Within HSE12s, ZrHf2SiS8 (No. 111) is found to have a calculated Eg^dir of 1.587 eV and a 50th-percentile optical transition energy of 5.284 eV. Within HSE, TiSiC2 (No. 186) (sheared by +1.2% between the [0001] and [11-20] axes) is found to have a calculated Eg^dir of 1.886 eV. LuSbO4 (No. 14) was studied in r²SCAN-L, where its calculated Eg^dir equals 2.888 eV. the rubidium magnesium antimonide RbMg4Sb3 (No. 123) (uniaxially strained by +1% along [001]) was studied in QSGW, where its calculated Eg^dir equals 1.925 eV. RhBaO6I (No. 149) was studied in B1WC, where its calculated Eg^dir equals 3.339 eV. Au2ZnSnS4 (I-42m) was studied in HSE, where its calculated Eg^dir equals 0.319 eV. Within HSE, CdMg2GeO4 (No. 8) is found to have a calculated Eg^dir of 1.947 eV. the strontium sulfide SrS3 (No. 41) ((001) biaxial strain, ε = +2.4%) was studied in GGA-PBEsol, where its calculated Eg^dir equals 0.863 eV. In the lab, unstrained MgSiO3 (enstatite, Pbca) shows a band gap of 8.8 eV (300 K, normal-incidence specular reflectance). akimotoite (MgSiO3) (No. 148) (uniaxially strained by -1.5% along [1-100]) was studied in HSE, where its calculated Eg^dir equals 8.403 eV, its E(ε) − E(0) equals 2.603 meV per atom and its axial stress under uniaxial loading (tensile positive) equals -6.102 GPa. Within HSE, the lithium cadmium silicide Li2CdSi (No. 216) (in the unit cell of Li2ZnSi) is found to have a calculated Eg^dir of 1.502 eV. Within vdW-DF3-opt2, the lithium hafnium fluoride Li2HfF6 (No. 162) (at a pressure of 6 GPa) is found to have a calculated Eg^dir of 7.788 eV. PbSnSeTe (P4mm) was studied in rSCAN, where its calculated Eg^dir equals 0.255 eV. C4S6 (No. 14) was studied in PBEsol0, where its calculated Eg^dir equals 3.017 eV. CdZnSeTe (R3m) was studied in PBE0, where its calculated Eg^dir equals 1.434 eV. Within TM, COS (R3m) (at 1 GPa) is found to have a calculated Eg^dir of 5.027 eV. Within HSE, the calcium molybdenum tungsten oxide Ca6MoW3O18 (No. 146) is found to have a calculated Eg^dir of 4.620 eV. Within r²SCAN+D3(BJ), C6H4BrNO2 (No. 1) (at a pressure of 2 GPa) is found to have a calculated Eg^dir of 3.344 eV. As measured, unstrained ZnCu2SiS4 (wurtz-stannite, Pmn21) has a smallest direct gap of 3.39 eV (single crystal, E perpendicular to c, extrapolated to 0 K, piezoreflectance). wurtz-stannite ZnCu2SiS4 (uniaxially strained by +4.5% along [010]) was studied in r²SCAN0, where its calculated Eg^dir equals 3.717 eV. Measurements on unstrained SnSe (orthorhombic (GeS-type, Pnma)) find a smallest direct gap of 1.07 eV (single crystal, 20 K, photoreflectance). Measurements on unstrained SnSe (orthorhombic, Pnma) find a hole mass of 0.15 m_e (density-of-states). Within HSE, beta-SnSe (Cmcm) (+3% biaxial strain in the (001) plane, other dimensions held) is found to have a calculated Eg^dir of 0.883 eV and a mh* (harmonic average over directions) of 0.126 mₑ. the magnesium zinc phosphide Mg3Zn3P4 (No. 215) was studied in r²SCAN+rVV10, where its calculated Eg^dir equals 1.157 eV. Within r²SCAN, Y2InAlN4 (C2/m) is found to have a calculated Eg^dir of 2.334 eV. the gallium aluminum phosphide GaAl2P3 (No. 9) (uniaxially strained by -2% along [100]) was studied in LDA, where its calculated Eg^dir equals 1.720 eV. GeS2 (No. 14) was studied in LDA, where its calculated Eg^dir equals 2.485 eV. Within r²SCAN0, C2H3AgClN (No. 11) (at a pressure of 0.5 GPa) is found to have a calculated Eg^dir of 5.301 eV. In2Ga2SnO8 (C2/m) was studied in GW (G₀W₀@r²SCAN), where its calculated Eg^dir equals 3.215 eV. Within GGA-PBEsol, Li3AsO4 (P-43n) (+3% biaxial strain in the (001) plane, other dimensions held) is found to have a calculated Eg^dir of 3.690 eV. PbGeGa2F10 (No. 5) was studied in DSH, where its calculated Eg^dir equals 7.381 eV. As measured, unstrained InGaP2 (alloy, F-43m) has a band gap of 1.9 eV (295 K). the indium gallium phosphide InGaP2 (No. 156) ((0001) biaxial strain, ε = +0.75%) was studied in HSE, where its calculated Eg^dir equals 1.387 eV. Within GW (G₀W₀@HSE06), Pb5S2Se2Te (C2/m) (-0.75% uniaxial strain along [010]) is found to have a calculated Eg^dir of 0.826 eV. the strontium lead molybdenum oxide SrPbMo2O8 (No. 82) (uniaxial [001] strain of +1.6%, laterally clamped) was studied in RS-DDH, where its calculated Eg^dir equals 5.399 eV. Zn3BeTeS3 (No. 38) was studied in BEEF-vdW, where its calculated Eg^dir equals 1.431 eV. NaRbLa2O4 (P-6m2) was studied in GW (G₀W₀@r²SCAN), where its calculated Eg^dir equals 5.324 eV.